Formula, Space group, System, Functional, Remark, Result, expt.
monoclinic Sn3S4Se2, #12, C2/m order with 39% unlike pairs, PBE+D3(BJ), -, lattice parameter along the a axis 13.52 angstrom; length of lattice vector b 3.723 angstrom; cell parameter along the c axis 8.689 angstrom; ρ_calc 5.024 g/cm³; mean nearest-neighbour distance 2.603 angstrom; conventional unit-cell parameter β 103.8 deg, -
tetragonal Li3La, #123, -, PBE, -, electronic DOS in a window of about ±0.2 eV centered on the Fermi energy 1.596 states/eV per atom; mean Fermi speed 1.779 10⁵ m/s; E − E(Fm-3m) 78.65 meV/atom, -
Hf2TiVO8, Cm, +2.4% biaxial strain in the (001) plane, MACE-MPA-0+D3(BJ) (machine-learned potential), -, cell volume per atom 14 Å³/atom, -
orthorhombic CoCu2Al3, #42, -, SCAN, -, cell volume per atom 13 Å³/atom, -
monoclinic RuCo2NiSi8, #8, at 12 GPa, r²SCAN, -, cell volume per atom 12 Å³/atom, -
layered LiNiO2, #166, "+1.5% biaxial strain in the (0001) plane, other dimensions held", PBEsol, -, mean Fermi speed 1.555 10⁵ m/s; spin polarization ratio near the Fermi energy 99.87 %; largest single-site spin moment (m_max) 0.747 Bohr magnetons, -
CrZrCN, R3m, -1.5% biaxial strain in the (0001) plane, PBEsol, not the ground state, electronic DOS in a window of about ±0.2 eV centered on the Fermi energy 0.634 states/eV per atom; mean Fermi speed 2.795 10⁵ m/s; spin polarization ratio near the Fermi energy 51.89 %; largest single-site spin moment (m_max) 2.035 Bohr magnetons; strain-induced change in total energy 7.840 meV/atom; ⟨σ∥⟩ (tension positive) -7.630 GPa, -
PbSi5N8, Pm, -, AM05, -, harmonic average of the effective mass of holes over crystal directions 1.842 m_0, -
RhCo, P-6m2, -, WC, doubtful: it includes the strain energy of another functional's geometry, ΔE vs. P63/mmc order -8.554 meV/atom, -
rhombohedral Zr5Al2C3, #166, -, PBEsol, without LO-TO splitting, highest phonon wavenumber at q = 0 (without LO–TO splitting) 602 cm-1, -
tetragonal ordered InAs0.5P0.5, #115, "+2% uniaxial strain along [001], other dimensions held", GFN1-xTB (tight binding), -, lowest zone-center optical phonon frequency (negative if imaginary) 40.61 cm-1, -
orthorhombic Fe3Ni3AlSb, #38, "+1.5% biaxial strain in the (001) plane, other dimensions held", PBEsol, -, electronic DOS in a window of about ±0.2 eV centered on the Fermi energy 0.850 states/eV per atom; spin polarization ratio near the Fermi energy -34.38 %; largest single-site spin moment (m_max) 2.084 Bohr magnetons; strain-induced change in total energy 6.660 meV/atom; ⟨σ∥⟩ (tension positive) 5.693 GPa, -
monoclinic SiS2, #14, +0.5% biaxial strain in the (100) plane, revPBE+D3(BJ), without LO-TO splitting, highest phonon wavenumber at q = 0 (without LO–TO splitting) 596 cm-1, "unstrained SiS2 (bulk chain structure of edge-sharing tetrahedra, Ibam): highest zone-centre phonon = 630 cm⁻¹ (Raman)"
trigonal YScBN3, #156, -, PBEsol, -, enthalpy of formation -0.7 eV atom⁻¹, -
KSrIn3P4, P-43m, -, PBEsol, -, arithmetic mean of the Voigt and Reuss shear moduli 8.60 GPa; Young's modulus (Voigt–Reuss–Hill average) 24.17 GPa; elastic tensor component C11 67.78 GPa; elastic tensor component C12 30.17 GPa; elastic tensor component C44 4.78 GPa, -
trigonal ordered Ge0.75Si0.25, #156, -, HSE06, -, calculated energy band gap 0.5 eV, -
cubic BiI, #221, -, r2SCAN+D3(BJ), -, cell volume per atom 32 Å³/atom, BiI (C2/m): volume = 39.31 Å³/atom (diffraction)
rhombohedral Ti3V2CN4, #160, +1.8% shear strain between [0001] and [1-100], PET-MAD-S 1.6 (machine-learned potential), -, strain-induced change in total energy 1.740 meV/atom; shear stress 3.402 GPa, -
Mg2SSe, P4/mmm, "+1.5% uniaxial strain along [110], other dimensions held", PBEsol, -, harmonic average of the effective mass of holes over crystal directions 0.396 m_0; strain-induced change in total energy 1.686 meV/atom; axial stress under uniaxial loading (tensile positive) 1.904 GPa, -
GeSb2Te4, -, sheet, HSE06, -, calculated energy band gap 1.1 eV, -
orthorhombic TaRuNiCo, #47, -, PBEsol, -, electronic DOS in a window of about ±0.2 eV centered on the Fermi energy 0.902 states/eV per atom; mean Fermi speed 2.913 10⁵ m/s; spin polarization ratio near the Fermi energy -0.28 %; largest single-site spin moment (m_max) 0.677 Bohr magnetons, -
Pb2SnSe3, P-3m1, -, PBEsol, -, arithmetic mean of the Voigt and Reuss shear moduli 31.28 GPa; Young's modulus (Voigt–Reuss–Hill average) 78.64 GPa; elastic tensor component C11 93.51 GPa; elastic tensor component C12 26.64 GPa; elastic tensor component C13 41.65 GPa; elastic tensor component C33 78.93 GPa, -
orthorhombic ordered In0.5Ga0.5P, #38, -, PBE, -, ΔE vs. Pmn21 order 9.085 meV/atom, -
double perovskite Cs2AgInBr6, #225, at 1.5 GPa, PBEsol, -, calculated energy band gap 0.0 eV, "Cs2AgInBr6 (Fm-3m) at ambient pressure: optical gap = 2.36 eV (powder, diffuse reflectance)"
SnSeTe, P3m1, -1.5% uniaxial strain along [1-100], LDA, -, electronic DOS in a window of about ±0.2 eV centered on the Fermi energy 0.478 states/eV per atom; mean Fermi speed 6.928 10⁵ m/s; strain-induced change in total energy 1.021 meV/atom; axial stress under uniaxial loading (tensile positive) -0.776 GPa, -
wurtzite BeO, #186, "+1% biaxial strain in the (0001) plane, other dimensions held", MACE-MPA-0 (machine-learned potential), -, strain-induced change in total energy 2.140 meV/atom; ⟨σ∥⟩ (tension positive) 4.713 GPa, -
trigonal In2Ga2N3As, #156, at 2 GPa, PBE+D3(BJ), -, calculated energy band gap 0.0 eV, -
hexagonal ZrMoN2, #187, -, PBE, -, electronic DOS in a window of about ±0.2 eV centered on the Fermi energy 0.514 states/eV per atom; mean Fermi speed 2.617 10⁵ m/s, -
Bi2RuFeO6, R3, -, PBEsol, -, lattice parameter along the a axis 5.618 angstrom; cell parameter along the c axis 13.29 angstrom; ρ_calc 9.199 g/cm³; mean nearest-neighbour distance 2.069 angstrom; min. Bi–1NN distance 2.342 angstrom; largest Bi–ligand distance in the first coordination shell 2.420 angstrom, -
hexagonal TaSnTe4, #187, -, LDA, doubtful: it includes the strain energy of another functional's geometry, enthalpy of formation -0.1 eV atom⁻¹, -
CoPtAl2, P4/mmm, -, PBE, -, lattice parameter along the a axis 2.993 angstrom; cell parameter along the c axis 5.909 angstrom; ρ_calc 9.659 g/cm³; mean nearest-neighbour distance 2.546 angstrom, -
cubic YGa3, #221, -, rev-vdW-DF2, doubtful, mean Fermi speed 7.682 10⁵ m/s, -